First-principles data

Experiment gives unstrained NaI (Fm-3m) a band gap of 5.9 eV (300 K, Tl-activated scintillator). When rock-salt sodium iodide (uniaxially strained by -4.5% along [111]) is calculated with HSEsol, the calculated minimum direct band gap is 4.477 eV. We ran HSE06@PBE on a two-dimensional structure of Sn₂GeMgO₄ (uniaxial Δa/a_0 = -0.8%, with a the shortest lattice vector) and found that its calculated minimum direct band gap is 3.349 eV. We ran HSE on half-Heusler TiPtSn (F-43m) (-1.5% biaxial strain in the (001) plane) and found that its calculated minimum direct band gap is 2.198 eV. When a two-dimensional structure of indium(I) chloride is calculated with HSE06@PBE, the calculated minimum direct band gap is 3.536 eV. When rhombohedral HfSn₃S₈ (R3̄m) (ε_biax = +1.5% in the (0001) plane) is calculated with PBE0@PBE, the calculated minimum direct band gap is 2.261 eV. When cubic cesium hexachloropalladate(IV) (Fm3̄m) is calculated with HSE06@PBE, the calculated minimum direct band gap is 2.713 eV. Measurements on unstrained Ta2O5 (Amm2) find a band gap of 4.0 eV (powder, diffuse reflectance). When Ta2O5 (Pmmn) (-0.75% uniaxial strain along [010]) is calculated with RPBE, the calculated minimum direct band gap is 3.081 eV. We ran HSE on HgZn4Se4Te (Imm2) (+1.2% biaxial strain in the (001) plane) and found that its calculated minimum direct band gap is 1.322 eV.